Sc₅InN₆ (C2/m, no. 12), substitutional S on the N site (next to 1 In and 5 Sc), substitution level 1/12; LDA; calculated width of the largest electronic gap close to EF 0.540 eV; calculated energy of the lowest unoccupied state relative to the highest occupied state 0.000 eV
TiTa₂VO₈ (P2/m, no. 10); PBE; DOS near EF (about ±0.4 eV) 0.448 states/eV per atom; spin polarization near the Fermi level 62.04 %; largest atomic spin magnetic moment 1.986 μ_B
Mg3Zn3Se5O (R3), neutral Zn vacancy (site 2 of 3), 24-atom cell, from the pure elements; PET-OMat-S+D3(BJ) (machine-learned potential); ΔEf 3.09 eV
cubic BaCl₂, (111) slab, 17.1-Å-thick slab; LDA; EA 2.32 eV
CdZnGeO₄ (Pmma, no. 51); mBJ; calculated energy band gap 2.30 eV
PdTe2 (Pa-3), As substituting for Te, 1 in 16; SevenNet-0 (machine-learned potential) (remark: doubtful: it includes the strain energy of another functional's geometry); substitution energy 0.09 eV
TaNb (P4/nmm), Hf substituting for Ta (next to 4 Nb and 4 Ta), 6.25% Hf; PBE; cell length a 3.323 angstrom; c lattice constant 13.24 angstrom; ⟨d⟩ from the doped site to its 8 NNs 2.924 angstrom; lattice volume change on a per-atom basis 0.491 %
wurtzite GaSb, (112̄0) slab, 8.6-Å-thick slab; HSE06; EA 3.65 eV [measured: GaSb (zinc blende, F-43m): electron affinity 4.06 eV]
InGaSe₂ (P2/m, no. 10); PBE; mean bond length at the Se site for 6-fold coordination 2.884 angstrom
Ga₅PAs₄ (R3m, no. 160), (112̄0) slab, 8.1-Å-thick slab; HSE06+D3(BJ); calculated minimum direct band gap 2.012 eV [measured: bulk Ga5PAs4 (alloy, F-43m): band gap 1.62 eV (300 K)]
InGaN₂ (R3m, no. 160), substitutional O on the N site (next to 1 Ga and 3 In), substitution level 1/14; PBE; cell length a 3.393 angstrom; c lattice constant 16.79 angstrom; ⟨d⟩ from the doped site to its 4 NNs 2.147 angstrom; lattice volume change on a per-atom basis 0.746 %
CoPt₂Ni (P2/m, no. 10), neutral Pt-site vacancy (site 1 of 2), 32-atom simulation cell; PBEsol; DOS near EF (about ±0.4 eV) 1.335 states/eV per atom; spin polarization near the Fermi level -48.02 %; M_tot per cell 26.56 μ_B; largest atomic spin magnetic moment 1.962 μ_B
α-Ti (P6₃/mmc, no. 194), (112̄0) slab, 10.3-Å-thick slab; PET-OMat-S (machine-learned potential); surface energy per unit area 1.83 J/m² [measured: Ti (P63/mmc): mean surface energy 1.7 J/m²]
BeHg2Zn (P21), (001) surface, 18.8 Å film; PBE+D3(BJ) (remark: doubtful: it includes the strain energy of another functional's geometry); surface energy per unit area 0.91 J/m²
wurtzite AlP; PBE; calculated energy band gap 1.96 eV [measured: AlP (F-43m): band gap 2.5 eV (300 K)]
Bi₂Sb₂SeTe₅ (Pm, no. 6), ultrathin sheet, 2L; LDA; valence band maximum below the vacuum level 5.17 eV
Al2GaBAs4 (P-42m); PBEsol; hole effective mass mh* harmonically averaged over directions 0.180 m₀; Hill-averaged shear modulus GH 49.57 GPa; polycrystalline Young's modulus (Hill) 123.9 GPa; max. Γ phonon freq. (computed cell) 530.4 cm-1; energy relative to the composition-weighted average of Al₃GaAs₄ and GaB₃As₄ in their P4̄3m forms 66.32 meV/atom; VRH Poisson's ratio 0.250
LiBiI₄ (Imma, no. 74), (110) slab, 9.4-Å-thick slab; PBEsol; valence band maximum below the vacuum level 5.90 eV
PdSeS (Pca2₁, no. 29), (010) slab, 11.7-Å-thick slab; r²SCAN; surface energy per unit area 0.59 J/m²
Cu2InAlO4 (R-3m); PBEsol (remark: doubtful); ⟨ε∞⟩ 5.555; long-wavelength index of refraction (isotropic average) 2.357
InAlPAs (R3m, no. 160), (112̄0) slab, 6.1-Å-thick slab; PBE (remark: doubtful: it includes the strain energy of another functional's geometry); surface energy per unit area 0.68 J/m²
Hf₃TiO₈ (Immm, no. 71); SevenNet-l3i5 (machine-learned potential); cell volume per atom 12.2 Å3/atom
spinel CdAl₂Se₄, neutral interstitial Cd, 28-atom simulation cell; PBE; calculated width of the largest electronic gap close to EF 0.615 eV; calculated energy of the lowest unoccupied state relative to the highest occupied state 0.000 eV [measured: undoped CdAl2Se4 (I-4): band gap 3.08 eV (13 K, optical energy gap)]
MoO2Br2, sheet; r²SCAN; valence band maximum below the vacuum level 7.33 eV
InTe (P6₃/mmc, no. 194); PBE+D3(BJ); cell volume per atom 35.4 Å3/atom [measured: InTe (Fm-3m): volume 29.22 Å³/atom (diffraction)]
Ge₂TeSe (R3m, no. 160); PBEsol; lowest Γ-point phonon frequency excluding acoustic modes (imaginary reported as negative) 52.04 cm-1
Ga₆P₅As (R3, no. 146), substitutional Si on the Ga site (site 3 of 4), substitution level 1/12; PBEsol (remark: doubtful: it includes the strain energy of another functional's geometry); substitution energy 1.20 eV
Pb₃SSeTe (I4mm, no. 107); GLLB-SC; hole effective mass mh* harmonically averaged over directions 0.171 m₀
CdHgTe₂ (P4̄m2, no. 115); PBEsol; cell length a 4.607 angstrom; c lattice constant 6.490 angstrom
TiSiC₂ (R3m, no. 160), (112̄0) slab, 4.8-Å-thick slab; HSE06; valence band maximum below the vacuum level 4.56 eV
CdZn₂In₂O₆ (R3m, no. 160); LDA (remark: doubtful: it includes the strain energy of another functional's geometry); formation enthalpy -1.62 eV/atom
WGeSi (Ibam, no. 72), (100) slab, 4.0-Å-thick slab; PBEsol; surface energy per unit area 1.94 J/m²